Simulation summary

When Nb6PtPd (P4/mmm) is calculated with GGA-PBE, the density of states within about 0.2 eV of the Fermi energy is 1.048 states/eV per atom.
When V3GaSn (Pnma) is calculated with GGA-PBE, the volume per atom is 17 Å^3/atom.
When ordered K₀.₅Na₀.₅BiO₃ (R3, No. 146) is calculated with SevenNet-0 (machine-learned potential), the volume per atom is 17 Å^3/atom.
We ran DFT-LDA on MoVP2Cl2 (P-6m2) and found that its ΔHf is -0.3 eV per atom.
When TaNbS₅ (tantalum niobium sulfide) (P1, No. 1) is calculated with GGA-PBE, the theoretical bandgap is 0.4 eV.
When Al₃BP₂As₂ (Pmm2, No. 25) is calculated with GGA-PBE, the transverse wave speed cT in a polycrystalline solid is 3.971 km s⁻¹, the θD from elastic constants is 486.3 K and the harmonic average of the effective mass of holes over crystal directions is 0.293 m_0.
When Sn₄C₃Ge (P-4m2, No. 115) is calculated with PBE+D3(BJ), the density of states within about 0.2 eV of the Fermi energy is 0.127 states/eV per atom.
We ran GGA-PBEsol on V2O3 (R-3m) (at 8 GPa) and found that its density of states within about 0.2 eV of the Fermi energy is 0.333 states/eV per atom.
When an atomically thin sheet of SnSe₂ (tin selenide) is calculated with HSE06@PBE, the electron affinity is 5.1 eV.
We ran revPBE on FeSbAs (Pmn2₁, No. 31) ((001) plane strained biaxially by +0.5%) and found that its theoretical bandgap is 0.0 eV.
We ran r²SCAN on ordered Ge₁.₅Si₁.₅N₄ (Imm2, No. 44) ((001) plane strained biaxially by +1%) and found that its volume per atom is 9 Å^3/atom.
We ran r²SCAN on Bi₇Sb (bismuth antimonide) (R3m, No. 160) (-1% [0001] uniaxial strain) and found that its E_strain is 0.278 meV/atom and its σ_uniaxial (tensile > 0) is -0.231 GPa.
When Cd5Hg2SeTe6 (Imm2) (+3% biaxial strain in the (001) plane) is calculated with GGA-PBE, the E_strain is 6.769 meV/atom and the average in-plane normal stress (+ tensile, − compressive) is 1.015 GPa.
When CsHgBr3 (Pm-3m) at ambient pressure is measured, the volume is 38.42 Å³/atom (diffraction). When CsHgBr₃ (cesium mercury bromide) (Pm-3m, No. 221) (at 0.5 GPa) is calculated with PBE+D3, the volume per atom is 35 Å^3/atom.
We ran SevenNet-l3i5+D3(BJ) (machine-learned potential) on ordered InTe₀.₅Se₀.₂₅S₀.₂₅ (P3m1, No. 156) ((0001) plane strained biaxially by -1.5%) and found that its E_strain is 2.592 meV/atom and its average in-plane normal stress (+ tensile, − compressive) is -0.867 GPa.
We ran PET-OMAD-S (machine-learned potential) on SnSi₅Ge₆ (Pm, No. 6) (+1.6% [100] uniaxial strain) and found that its volume per atom is 22 Å^3/atom.
When rutile VO2 (P42/mnm) (-2.4% uniaxial strain along [001]) is calculated with DFT-LDA, the density of states within about 0.2 eV of the Fermi energy is 0.708 states/eV per atom, the degree of spin polarisation around EF is 38.86 % and the maximum site-projected spin moment is 0.610 μB.
When BeY2P2S (P-6m2) is calculated with r²SCAN, the harmonic average of the effective mass of holes over crystal directions is 0.510 m_0.
When a sheet of WReS4 (-1% uniaxial strain in its plane, at right angles to a shortest lattice vector) is calculated with DFT-LDA, the density of states within about 0.2 eV of the Fermi energy is 0.473 states/eV per atom, the E_strain is 1.059 meV/atom and the uniaxial membrane stress (negative in compression) is -0.941 N/m.
We ran GGA-PBEsol on Ge2Si3C3Sn2 (R3m) and found that its volume per atom is 16 Å^3/atom.
When Mo2Re2SSe7 (P3m1) is calculated with r²SCAN+D3(BJ), the volume per atom is 20 Å^3/atom.
When CsLiSO (P3m1, No. 156) is calculated with LAK, the volume per atom is 26 Å^3/atom.
When Li₄NCl (R-3m, No. 166) ((0001) plane strained biaxially by -1%) is calculated with GGA-PBE, the volume per atom is 13 Å^3/atom.
We ran SevenNet-0 (machine-learned potential) on In2AlSb2As (P3m1) and found that its volume per atom is 32 Å^3/atom.
We ran GFN1-xTB (tight binding) on ordered Si₀.₂₅Ge₀.₇₅ (P-4m2, No. 115) ((001) plane strained biaxially by +2.4%) and found that its lowest zone-center optical phonon frequency (negative if imaginary) is 72.56 cm⁻¹.
Measurements on unstrained NiO (rhombohedral, R-3m) find an ordered moment of 2 μB (for Ni, neutron diffraction). When NiO (nickel oxide) (R-3m, No. 166) ((11-20) plane strained biaxially by +2.4%) is calculated with PW91+U, the maximum site-projected spin moment is 1.714 μB.
We ran GGA-PBEsol on CSi₉ (I-4, No. 82) and found that its lowest zone-center optical phonon frequency (negative if imaginary) is 179.5 cm⁻¹.
When Ga₃PAs₂ (P3m1, No. 156) (P3m1 ordering, 33% unlike pairs) is calculated with GGA-PBEsol, the ΔHf is -0.3 eV per atom.
We ran HSE03 on YSc₄InN₆ (yttrium scandium indium nitride) (Cm, No. 8) and found that its theoretical bandgap is 1.3 eV.
When ordered SnSe₁.₂₅S₀.₇₅ (Cm, No. 8) (Cm ordering, 50% unlike pairs) is calculated with r²SCAN+D3(BJ) (remark: doubtful: it includes the strain energy of another functional's geometry), the total energy with respect to the Cm configuration with 58% unlike-atom pairs is -0.560 meV/atom.
We ran PET-OMat-S (machine-learned potential) on SnGe₄Pb (P3m1, No. 156) and found that its ΔHf is 0.1 eV per atom.
When TaPt3 (Pmmn) is calculated with LDA (VWN), the density of states within about 0.2 eV of the Fermi energy is 0.559 states/eV per atom.